DFT results

- hexagonal NbSeTe (P63mc, #186), 2D sheet, 2-layer stack: DFT-PBE (remark: doubtful) work function φ 5.23 eV
- monoclinic Pt3Se4Te2 (010) (C2/m, #12), film 7.7 angstroms in thickness: DFT-PBE work function φ 4.84 eV
- C49 TiSi2 (001), film 3.6 angstroms in thickness: DFT (LDA) work function φ 4.51 eV; vs observed: TiSi2 (Fddd): work function = 4.1 eV
- orthorhombic Ti3VCN (100) (Imm2, #44), film 6.1 angstroms in thickness: DFT-PBE work function φ 3.48 eV
- monoclinic ordered Hf0.5Zr0.5In (010) (P21/m, #11), film 6.1 angstroms in thickness: DFT-PBEsol work function φ 4.25 eV
- hexagonal lanthanum nickel iodide (La2Ni2I) (P-6m2, #187), (11-20) face, film 4.1 angstroms in thickness: DFT (LDA) work function φ 3.26 eV
- tetragonal ordered Hf0.5Ti0.5C (110) (P4/mmm, #123), film 4.5 angstroms in thickness: DFT-PBEsol (remark: doubtful) work function φ 3.52 eV
- monoclinic molybdenum rhenium sulfide (MoReS4) (C2/m, #12), 2D sheet, 2-layer stack: PBE+D3(BJ) work function φ 4.39 eV
- rhombohedral intermetallic OsPt4 (10-11) (R-3m, #166), film 7.1 angstroms in thickness: DFT-PBEsol work function φ 5.63 eV
- tetragonal intermetallic ScHfRu2 (110) (P4/mmm, #123), film 9.1 angstroms in thickness: DFT-PBE work function φ 4.18 eV
- cubic intermetallic Ga2Cu (110) (Fm-3m, #225), film 8.1 angstroms in thickness: DFT-PBEsol work function φ 4.63 eV
- HfCoNiSi2 (I-4m2), (100) surface, 7.4 Å film: DFT-PBEsol work function φ 4.52 eV
- trigonal intermetallic Ag3In (10-10) (P-3m1, #164), film 7.8 angstroms in thickness: DFT (LDA) work function φ 4.49 eV
- hexagonal niobium cobalt germanide (NbCo6Ge6) (P6/mmm, #191), (10-11) face, film 3.7 angstroms in thickness: DFT-PBE work function φ 4.52 eV
- alpha-Nb2C (100) (Pnma, #62), film 10.9 angstroms in thickness: DFT-PBEsol work function φ 3.37 eV
- TiGeSi, (010) surface slab, ~9 Å thick, indexed on the ordered crystal's axes: DFT-PBE work function φ 3.89 eV
- orthorhombic intermetallic TiW2 (001) (Fmmm, #69), film 13.3 angstroms in thickness: DFT-PBE work function φ 5.16 eV
- MnSe2, (001) film, about 9 Å thick, with Te for the outermost Se: DFT-r2SCAN work function φ 4.74 eV
- orthorhombic iron boride (FeB) (Cmcm, #63), (001) face, film 5.9 angstroms in thickness: DFT-PBE work function φ 5.00 eV; vs observed: FeB (Pnma): work function = 3.6 eV
- tetragonal niobium phosphide (NbP) (I41md, #109), (110) face, film 10.6 angstroms in thickness: DFT-PBEsol work function φ 3.95 eV
- hexagonal ordered Ta0.5Nb0.5C (11-20) (P-6m2, #187), film 3.7 angstroms in thickness: DFT-PBE work function φ 3.95 eV
- tetragonal Fe2PBr (P4mm, #99), 2D sheet, 2-layer stack: rev-vdW-DF2 (remark: doubtful) work function φ 4.62 eV
- TiNbO4 (Cmmm), (100) surface, 13.2 Å film: DFT-r2SCAN work function φ 4.77 eV
- LiAu3, (111) film, about 9 Å thick, with Hg for the outermost Au: DFT-PBEsol (remark: doubtful) work function φ 4.45 eV
- monoclinic Hf2V2CN3 (010) (C2/m, #12), film 6.1 angstroms in thickness: DFT-PBEsol work function φ 3.67 eV
- HfZrC2 (R-3m), (10-10) surface, 5.7 Å film: DFT-PBEsol work function φ 3.98 eV
- WCrSi4 (C2/m), (100) surface, 15.3 Å film: DFT-r2SCAN (remark: doubtful) work function φ 4.44 eV
- NbSe2 (P63/mmc), sheet, 3 layers: DFT (LDA) work function φ 5.24 eV
- pyrite PdSe2 (100), film 9.3 angstroms in thickness: DFT-PBE work function φ 4.83 eV; vs observed: PdSe2 (puckered pentagonal layered, Pbca): work function = 4.88 eV (film, 20 layers, Kelvin probe force microscopy)
- monoclinic ZrSnSSe3 (Cm, #8), 2D sheet, 2-layer stack: PBE+D3(BJ) (remark: doubtful) work function φ 5.86 eV
- NaCl-type InTe (110), film 8.7 angstroms in thickness: revPBE+D3(BJ) work function φ 4.27 eV
- RuAl2Co (Fm-3m), (110) surface, 8.2 Å film: DFT-PBE work function φ 4.75 eV